Calculated properties

* trigonal Ir₂AgCuAl₆ (P3m1): PBEsol enthalpy of formation -0.46 eV/atom
* monoclinic C₁₄H₂₄Si₂ (C2/m): r²SCAN+D3(BJ) (remark: doubtful: two programs disagree under rVV10) average volume per atom 9.5 Å3/atom [experiment: volume 10.27 Å³/atom (173 K, diffraction)]